crystal; space group; theory; volume [Å³/atom]; lab value
2-MnP4; P-1; revPBE+D3; 14; volume 14.61 Å³/atom (diffraction)